crystal, space group, system, experimental value, theory, remark, result
wurtzite BP, -, ε_biax = -1.2% in the (11-20) plane, "BP (F-43m): smallest direct gap = 4.25 eV (film, photo- and electroreflectance)", DFT-HSE06, -, computed smallest direct gap 3.453 eV
YGa2, P6/mmm, "-2.25% biaxial strain in the (11-20) plane, other dimensions held", -, DFT-PBEsol, "doubtful: the average over energy may be far from the value at the Fermi level itself, and can even change the other way", average DOS within approximately ±0.2 eV of the Fermi level 0.418 states/eV per atom
cubic AgAl, P213, lattice fixed to that of PdAl, -, LDA (VWN), -, average DOS within approximately ±0.2 eV of the Fermi level 0.240 states/eV per atom
zinc-blende ZnS, F-43m, -, "shear modulus = 33 GPa (cubic, polycrystal, 293 K), Young's modulus = 74.5 GPa (zinc blende), C11 = 98.1 GPa (zinc blende), C12 = 62.7 GPa (zinc blende), C44 = 45.1 GPa (cubic, single crystal, 298 K, adiabatic)", DFT-PBEsol, -, G_VRH 34.54 GPa; Hill-averaged Young's modulus 90.59 GPa; elastic stiffness constant C11 107.8 GPa; elastic stiffness constant C12 66.06 GPa; elastic stiffness constant C44 48.40 GPa
TiCuAl, I4mm, -, -, EAM (force field), doubtful: it relaxed to a cell whose proportions differ from the given one's by over 8%; without LO-TO splitting, top zone-centre optical mode 261 cm^-1
trigonal Al2GaP3, P3m1, -, -, DFT (LDA), -, volume per atom 19.9 Å³/atom
AgCl6Cs2Sb double perovskite, Fm-3m, ε_biax = +1.2% in the (111) plane, -, CHGNet 0.3.0 (machine-learned potential), -, strain energy per atom 0.555 meV atom⁻¹; mean in-plane stress (negative in compression) 0.229 GPa
trigonal Al2K2O7Sb2, P-3m1, -, -, DFT-PBEsol, -, directionally averaged hole effective mass (harmonic mean) 2.949 m_0
TlCl, Fm-3m, -, "TlCl (CsCl structure, Pm-3m): smallest direct gap = 3.41 eV (4.2 K, X6+ to X6-)", HSE06@PBE, -, computed smallest direct gap 3.113 eV
tetragonal TaW3, P4/mmm, -, -, DFT-PBEsol, -, ρ 18.90 g/cm^3; mean nearest-neighbour distance 2.746 angstrom; unit-cell parameter a 3.178 angstrom; c 6.370 angstrom; average W-site bond length (first coordination sphere) 2.893 angstrom
tetragonal AlInSe4Zn, I-4, -, -, DFT-PBEsol, -, formation energy from the elements -0.68 eV atom⁻¹
L12 LaPd3, Pm-3m, -3.6% biaxial strain in the (001) plane, -, DFT-PBE, -, average DOS within approximately ±0.2 eV of the Fermi level 0.264 states/eV per atom; average vF 6.988 10⁵ m/s
γ-AgMgSb, -, at a pressure of 3 GPa, AgMgSb (I-4c2) at ambient pressure: volume = 22.27 Å³/atom (diffraction), DFT (LDA), -, volume per atom 21.1 Å³/atom
Heusler ZrCu2Al, Fm-3m, -, -, DFT-PBEsol, -, bulk modulus 141 GPa
auricupride (AuCu3), -, at a pressure of 12 GPa, -, SCAN, doubtful, average vF 8.739 10⁵ m/s
tetragonal Nb2W3, I4/mmm, -, -, DFT-r2SCAN, without LO-TO splitting, top zone-centre optical mode 254 cm^-1
trigonal ordered Hg0.5Zn0.5Te, P3m1, -, -, DFT-PBE, -, volume per atom 33.2 Å³/atom
3C-CSi, -, ε_biax = +1.5% in the (110) plane, "unstrained CSi (3C, F-43m): hole mass = 0.45 m_e", DFT-PBE, -, directionally averaged hole effective mass (harmonic mean) 0.501 m_0
CInTi2 MAX phase, -, "biaxially strained by +2% in the (0001) plane, cell otherwise fixed", "unstrained CInTi2 (P63/mmc): band gap = 0 eV (a metal, no gap)", DFT-r2SCAN, -, computed band-gap energy 0.00 eV
B2 RuSc, Pm-3m, ε_biax = +0.5% in the (001) plane, "unstrained RuSc (B2, Pm-3m): density = 7.4 g/cm³", DFT-PBEsol, -, ρ 7.590 g/cm^3; mean nearest-neighbour distance 2.748 angstrom; min. Sc–1NN distance 2.748 angstrom; longest Sc–X distance (X = first-shell neighbor) 2.748 angstrom; lattice strain Δd/d0 of the (001) planes -0.408 %
rhombohedral FOY, -, -, -, DFT-r2SCAN, -, frequency of the lowest Γ-point optical mode (negative values denote imaginary frequencies) 137.7 cm^-1
alpha-ClCs, -, -, band gap = 8.3 eV, DFT-HSE06, -, computed smallest direct gap 6.626 eV
cubic AgIn2Ni, Fm-3m, -, -, DFT-PBEsol, -, volume per atom 17.1 Å³/atom
tetragonal ordered AgBr0.5Cl0.5, P4/mmm, -, -, PET-OMAD-S (machine-learned potential), -, G_VRH 8.94 GPa; Hill-averaged Young's modulus 25.35 GPa; maximum zone-centre phonon frequency ω_max of the modelled cell 162.8 cm^-1; alloy formation enthalpy from the Fm-3m parent compounds AgCl and AgBr 5.597 meV atom⁻¹; Poisson's ratio (Voigt–Reuss–Hill average) 0.418; longitudinal wave velocity of the polycrystalline aggregate 3.161 km s⁻¹